{"compound": "NiTeSe", "space_group": "P3m1", "system": "-1% uniaxial strain along [0001]", "method": "WC", "density of states within about 0.2 eV of the Fermi level [states/eV per atom]": 0.478, "mean Fermi velocity [10⁵ m/s]": 5.542}
{"compound": "ordered In0.2Ga0.8", "space_group": "P4/nbm, no. 125", "method": "AM05", "density of states within about 0.2 eV of the Fermi level [states/eV per atom]": 0.378}
{"compound": "Fe2Pt3Ni3", "space_group": "P-4m2", "system": "-2% biaxial strain in the (001) plane", "method": "GGA-PBEsol", "net moment [μB/atom]": 1.2}
{"compound": "WTiCSi", "space_group": "R3m, no. 160", "method": "PW91", "remark": "doubtful: it includes the strain energy of another functional's geometry", "energy of formation [eV/atom]": -0.4}
{"compound": "ordered Ge0.5Si0.5O2", "space_group": "C2, no. 5", "system": "+1.5% uniaxial strain along [100]", "method": "PET-MAD-S 1.6 (machine-learned potential)", "volume [Å³/atom]": 15}
{"compound": "wurtzite beryllium telluride", "system": "-2.25% biaxial strain in the (0001) plane", "method": "GGA-PBEsol", "energy relative to the unstrained cell [meV/atom]": 10.75, "mean in-plane stress, positive in tension [GPa]": -3.623}
{"compound": "MnRh", "space_group": "Pm-3m", "method": "MACE-MPA-0 (machine-learned potential)", "volume [Å³/atom]": 14, "expt.": "volume = 14.20 Å³/atom (diffraction)"}
{"compound": "SnPtS4", "space_group": "P2/m, no. 10", "system": "at 2 GPa", "method": "PBE+D3(BJ)", "computed smallest direct gap [eV]": 0.701}
{"compound": "Y2Fe15Al2", "space_group": "R-3m, no. 166", "method": "GGA-PBE", "net moment [μB/atom]": 1.5}
{"compound": "BaPbZr2O6", "space_group": "I4mm, no. 107", "method": "revTPSS", "remark": "doubtful", "mean electron mass [m_e]": 0.43}
{"compound": "β-germanium nitride", "space_group": "P6_3/m, no. 176", "system": "+2.4% biaxial strain in the (0001) plane", "method": "MS2", "energy relative to the unstrained cell [meV/atom]": 17.13, "mean in-plane stress, positive in tension [GPa]": 9.241}
{"compound": "HfSn3O8", "space_group": "C222", "system": "-2.25% biaxial strain in the (001) plane", "method": "r²SCAN", "remark": "doubtful", "hole mass (harmonic mean over directions) [m_e]": 2.328}